Calculations on Y$_{6}$WO$_{12}$ (#148) (under uniaxial strain of +2% in the [0001] direction) with r2SCAN meta-GGA yield a cell volume per atom of 14 Å^3/atom. In experiments on unstrained Y6WO12 (R-3), the volume is 13.45 Å³/atom (diffraction). Calculations on Ba$_{2}$ZnAl (#44) with PET-OMat-S (machine-learned potential) yield a cell volume per atom of 33 Å^3/atom.